Calculated properties

WSSe (P-3m1) was studied in PBE, where its calculated bandgap equals 0.9 eV. When WSSe (P3m1) is measured, the optical gap is 1.9 eV (film, 1 layer, 0 K, photoluminescence).

Within PBE, the (001) surface of NiS2 (Pnma) (11.1 Å film) is found to have a density of states within about 0.2 eV of the Fermi energy of 0.679 states/eV per atom.

Within PBE, ordered Sn0.5Ge0.25Si0.25 (Pmm2) is found to have an incompressibility of 47 GPa.

Within r²SCAN+SOC, a Rh2Ru5(1 0 0) slab (C2/m) (8.8 Å slab) is found to have an E_vac − EF of 4.8 eV.